DFT results

tetragonal CaFe2Si2 (I4/mmm), uniaxial strain ∥ [001]: -3% / PBEsol / mean transverse strain: 1.431 %
monoclinic Fe2Ni4SeS3 (Cm) / PET-OMat-S (machine-learned potential) / lowest optical phonon at the zone centre (negative if imaginary): -35.17 cm⁻¹
γ-CuTi-type TiAg, uniaxial strain ∥ [110]: +0.8% / EAM (force field) / energy relative to the unstrained cell: 0.193 meV/atom / uniaxial stress, positive in tension: 0.312 GPa
tetragonal Fe5CoRh2 (I4/mmm), -1.5% equibiaxial strain in (001) / PBEsol / density of states within about 0.2 eV of the Fermi level: 0.708 states/eV per atom / spin polarisation near the Fermi level: -50.43 % / largest spin moment on one atom: 2.866 μB / energy relative to the unstrained cell: 5.097 meV/atom / mean in-plane stress, positive in tension: -4.127 GPa
rhombohedral MgLa2CoO6 (R-3) / optB86b-vdW / net magnetic moment: 0.10 μB per atom
trigonal AlGeS3 (P-31m) / rev-vdW-DF2 / volume: 20.3 Å³ per atom
rhombohedral CoPd2PtSe6 (R-3) / PBEsol / volume: 18.6 Å³ per atom
triclinic HfSnSe4 (P-1), ordering with P-1 symmetry, 58% of pairs unlike / HSE06+D3(BJ) / theoretical band gap: 0.92 eV
orthorhombic silver tetrathiophosphate (Pmn2_1), -3.6% strain along the [010] axis, no transverse cell relaxation / PBEsol / theoretical band gap: 1.17 eV [observed: unstrained Ag3PS4 (Pmn21): optical gap 2.43 eV (at room temperature, by diffuse reflectance)]
rhombohedral NbAl5 (R32) / PBEsol / bulk modulus: 111 GPa
tetragonal Pd6NiAu (P4/mmm), spin-polarized, FM / PBEsol / formation energy: 0.00 eV per atom
tetragonal Pt4Ag3 (I4/mmm) / PBEsol / density: 16.76 g/cm³ / mean distance to the nearest neighbour: 2.763 Å / lattice constant a: 2.763 Å / lattice constant c: 28.65 Å / mean distance from the Pt site to its 12 nearest neighbours: 2.792 Å